DFT results

Compound, Symmetry, System, experimental value, Functional, Result
LiAl2Se3I, Cm, -, -, r²SCAN+rVV10, theoretical energy band gap 2.77 eV
hexagonal AcSi3, P63/mmc, -, -, r2SCAN, "phonon contribution to the resistivity at T = 300 K along the best-conducting axis 11.56 micro-ohm cm; ratio of the resistivity along the least conductive direction to that along the most conductive 4.42; r2SCAN electron-phonon resistivity at 77 K in the Ziman approximation 3.42 micro-ohm cm; phonon-limited (1/ρ)(dρ/dT) at T = 300 K from r2SCAN 0.372 % per K; electron transport lifetime τtr at 300 K (Drude model, r2SCAN) 5.7 fs; unscreened plasma frequency ωp from the r²SCAN functional 6.01 eV"
orthorhombic TiCuSi, Pnma, -, -, r²SCAN+rVV10, theoretical energy band gap 0.00 eV
tetragonal Rh2GaAl, P4/mmm, -, -, PBEsol, "phonon contribution to the resistivity at T = 300 K along the best-conducting axis 7.04 micro-ohm cm; ratio of the resistivity along the least conductive direction to that along the most conductive 1.21; square-wire resistivity ρ (w = 8 nm, T = 300 K) 34.6 micro-ohm cm"
tetragonal CaCo2Si2, I4/mmm, -, -, r2SCAN, hyperbolic bandwidth 0.00 eV; C*ab 13; CIE L* 69; colour coordinate a* 12; b* -4; minimum plasma frequency over polarization directions 3.70 eV
tetragonal LiTaH4, I41/amd, element: H, -, "r²SCAN, harmonic", one-dimensional root-mean-square displacement of hydrogen at 298 K from r2SCAN 0.137 Å
tetragonal Ba(SCN)2, P-4m2, -, Ba(SCN)2 (C2/c): volume 21.29 Å³/atom (diffraction), r2SCAN, cell volume per atom 23.3 Å^3/atom
CaRuAsF, P4/nmm, -, -, r2SCAN, "unscreened plasma frequency ωp from the r²SCAN functional 2.66 eV; r2SCAN square-wire resistivity ρ (w = 8 nm, T = 300 K) 37.9 micro-ohm cm; r2SCAN electron-phonon resistivity at 77 K in the Ziman approximation 4.51 micro-ohm cm; phonon-limited (1/ρ)(dρ/dT) at T = 300 K from r2SCAN 0.36 % per K; τ_Drude(300 K) 23.7 fs; ratio of the largest to the smallest principal resistivity calculated with r2SCAN 457.41"